r²SCAN gives W2V3C5 (space group I-4m2) a volume of 12 Å³ per atom.

LDA gives an ultrathin sheet of AlN (aluminium nitride) a mean in-plane Young's modulus of the sheet of 115.0 N/m.

GGA-PBEsol gives W2CoNi (space group Fm-3m, No. 225) (at 6 GPa) a density of states within about 0.2 eV of the Fermi level of 1.502 states/eV per atom.

Measurements on unstrained MnBi (low-temperature phase, NiAs type, P63/mmc) find a band gap of 0 eV (metallic, no gap). LDA predicts that MnBi (space group P63/mmc) (-1.5% biaxial strain in the (11-20) plane) has a computed band gap of 0.0 eV.

GFN1-xTB (tight binding) gives SnSi3C4 (space group P3m1) (+2% biaxial strain in the (0001) plane) an energy relative to the unstrained cell of 13.79 meV/atom and a mean in-plane stress, positive in tension of 9.069 GPa.

PET-MAD-S 1.6 (machine-learned potential) gives Os2Si3 (osmium sesquisilicide) (space group Pbcn, No. 60) (+3% biaxial strain in the (001) plane, other dimensions held) an energy relative to the unstrained cell of 34.31 meV/atom and a mean in-plane stress, positive in tension of 12.51 GPa.

GGA-PBEsol gives Cd2HgSTe2 (space group Imm2, No. 44) (-1.6% uniaxial strain along [001]) a volume of 31 Å³ per atom.

PBEsol0 predicts that Sc2Ge2Te5 (space group P-3m1) has a computed smallest direct gap of 1.702 eV.

PBE+D3(BJ) predicts that Zr2Pd3AlCl2 (space group I-4m2, No. 119) (at 2 GPa) has a lattice constant a of 3.466 Å, a lattice constant c of 25.63 Å, a density of 6.467 g/cm³, a mean distance to the nearest neighbour of 2.573 Å, a shortest distance from Pd to its first shell of neighbours of 2.451 Å and a longest distance from Pd to its first shell of neighbours of 2.734 Å.

GGA-PBE predicts that Hf3Zr2TiN6 (space group Cm, No. 8) (-0.5% uniaxial strain along [100]) has a density of states within about 0.4 eV of the Fermi level of 0.351 states/eV per atom, an energy relative to the unstrained cell of 0.460 meV/atom and a uniaxial stress, positive in tension of -2.285 GPa.

Stillinger-Weber (force field) predicts that CdHgSSe (space group R3m) (-2% biaxial strain in the (0001) plane) (remark: without LO-TO splitting) has a highest zone-center phonon of 351 cm⁻¹.

GGA-PBEsol gives RuVO4 (space group Cmmm, No. 65) (-0.5% biaxial strain in the (001) plane) a longest distance from V to its first shell of neighbours of 1.890 Å and a strain normal to the (001) plane of 0.509 %.

r²SCAN gives W3MoO12 (space group P4/mmm) (+2.4% biaxial strain in the (110) plane) a lattice constant a of 7.632 Å, a lattice constant c of 3.896 Å, a density of 6.149 g/cm³, a mean distance to the nearest neighbour of 1.917 Å, a shortest distance from W to its first shell of neighbours of 1.908 Å and a longest distance from W to its first shell of neighbours of 1.948 Å.

PBE+D3(BJ) predicts that As2OTe2 (space group P4/nmm, No. 129) (at 4 GPa) has a volume of 21 Å³ per atom.

GGA-PBE predicts that ordered LaCl1.5Br1.5 (space group Pm, No. 6) (remark: doubtful: it includes the strain energy of another functional's geometry) has a formation energy of -2.3 eV per atom.

GGA-PBE gives Pb2ZrTiO6 (space group P4/mmm) (on the lattice of Ba2ZrTiO6) a mean distance to the nearest neighbour of 2.189 Å and a mean distance from the Pb site to its 12 nearest neighbours of 2.929 Å.

GGA-PBE predicts that a sheet of GeSe (on the lattice of GeS) (remark: doubtful: it relaxed to a cell whose proportions differ from the given one's by over 8%) has a computed band gap of 0.5 eV.

In the lab, Ta2O5 (Amm2) shows a band gap of 4.0 eV (powder, diffuse reflectance). GW (G0W0@PBE) predicts that Ta2O5 (ditantalum pentoxide) (space group Cmmm, No. 65) (started as Cmmm) has a computed smallest direct gap of 4.056 eV.

GGA-PBEsol gives LiIrAu (space group Imma, No. 74) (-2.4% uniaxial strain along [100]) (remark: doubtful) an energy relative to the unstrained cell of 8.672 meV/atom.

GGA-PBEsol predicts that ZnSiN2 (space group P3m1) has a computed band gap of 0.7 eV.

LDA gives FePtNi (space group P3m1, No. 156) (-1% biaxial strain in the (0001) plane) a density of states within about 0.2 eV of the Fermi level of 0.892 states/eV per atom, a mean Fermi velocity of 3.872 10⁵ m/s, a spin polarisation near the Fermi level of -49.10 % and a largest spin moment on one atom of 2.647 μB.

r²SCAN+D3(BJ) predicts that PtSTe (space group P3m1) has a density of states within about 0.2 eV of the Fermi level of 0.221 states/eV per atom and a mean Fermi velocity of 4.556 10⁵ m/s.

HSE06 predicts that YSc6InN8 (space group Cmmm, No. 65) (+4.5% biaxial strain in the (001) plane) has a computed smallest direct gap of 1.331 eV.

GFN1-xTB (tight binding) predicts that Al2GaAs3 (space group I-4m2, No. 119) (+1% biaxial strain in the (110) plane) has a lowest optical phonon at the zone centre (negative if imaginary) of 58.68 cm⁻¹.